With r2SCAN+rVV10 with HSE06 band edges, we obtain for the CsCl-type PrMg (100)/orthorhombic SrZrO₃ (101) interface, fit 2 (remark: this method failed a lab check: a barrier's change between two metals on one substrate; 4f levels left out) an electron barrier of 0.332 eV and a hole barrier of 4.97 eV.

Calculations on ZnH₄C₄O₄ in C2/c with r2SCAN+rVV10 yield a volume of 9.4 Å³/atom. In the lab, it shows a volume of 10.05 Å³/atom (125 K, diffraction).

With r2SCAN with HSE06 band edges, we obtain for HfSiO₄ with a TlZr metal gate (remark: a learned potential made the glass; doubtful) a hole barrier of 4.78 eV.

With r2SCAN+rVV10, we obtain for Fd-3m ZnAl2O4(100) on Fd-3m Si(100), fit 2 a work of separation of 2.53 J/m², a shortest distance across of 1.69 Å and an interface dipole of 0.872 eV.

Calculations on AgCuAl2Te4 in I-4 with r²SCAN yield a strain at the best match to Si(001) that keeps its symmetry of 12.1 %, a smallest cell that fits Si(001) within 2% of 74 Å², a strain at the best simple match to Si(001) that keeps its symmetry of 12.07 % and a strain at the best simple match to Si(001) of 12.1 %.

Calculations on tetragonal Zr₂Ni (110) on a cubic LaNi₂ (111) substrate with r2SCAN+rVV10 yield a shortest distance across of 2.47 Å and a contact potential of 0.155 eV.

With r2SCAN+rVV10, we obtain for rhombohedral SmSI (0001) on a tetragonal InGaAs₂ (100) [zincblende (110)] substrate, fit 2 a work of separation of 0.213 J/m², a shortest distance across of 3.65 Å and an interface dipole of -0.318 eV.

With r2SCAN+rVV10 with HSE06 band edges, we obtain for CaCO₃ (101̄4) (calcite type) covered by Ni (001) an electron barrier of 3.46 eV.

With r2SCAN+rVV10, we obtain for 3C-Ag (100) on a tetragonal YSi₂ (001) substrate, fit 2 a work of separation of 1.96 J/m², a shortest distance across of 2.41 Å and a contact potential of -0.299 eV.

Calculations on rhombohedral Al₂O₃ (011̄2) covered by rhombohedral Sb₂TeSe₂ (0001), fit 2 with r2SCAN+rVV10 with HSE06 band edges yield a valence offset (film less substrate) of 2.97 eV and a conduction offset (film less substrate) of -4.72 eV.

Calculations on β-In0.25Ga1.75O3/β-Al0.5In0.25Ga1.25O3 on β-Al0.5In0.5GaO3(001) with a dielectric-dependent hybrid+SOC (remark: this method failed a lab check: barrier for holes) yield a hole barrier from the first layer into the second of -0.0864 eV.

Calculations on Al₂Ta in I4₁/amd with r²SCAN yield a shear modulus of 90 GPa and a Young's modulus of 224 GPa.

With r2SCAN+rVV10 with HSE06 band edges, we obtain for the cubic SrPd₂ (100)/tetragonal AgIn₅Se₈ (001) interface (remark: this method failed a lab check: a barrier's change between two metals on one substrate) an electron barrier of 0.169 eV and a hole barrier of 1.01 eV.

Calculations on the interface of InAs₁₋ₓSbₓ (x = 0.625) with InₓAl₁₋ₓSb (x = 0.5625) on a (001) InAs₀.₃₇₅Sb₀.₆₂₅ substrate with HSE06+SOC (remark: a layer has next to no gap) yield an electron barrier from the first layer into the second of 0.875 eV, a hole barrier from the first layer into the second of 0.0377 eV, a computed first layer's gap of -0.0267 eV and a computed second layer's gap of 0.886 eV.

Calculations on Pm-3m LaPb3(111) on P63/mmc CaIn2P2(0001) with r2SCAN+rVV10 yield a shortest distance across of 2.95 Å and an interface dipole of -0.753 eV.

With r2SCAN+rVV10, we obtain for tetragonal MoSi₂ (001) on a tetragonal AgGaS₂ (110) substrate a shortest distance across of 2.20 Å and an interface dipole of -0.327 eV.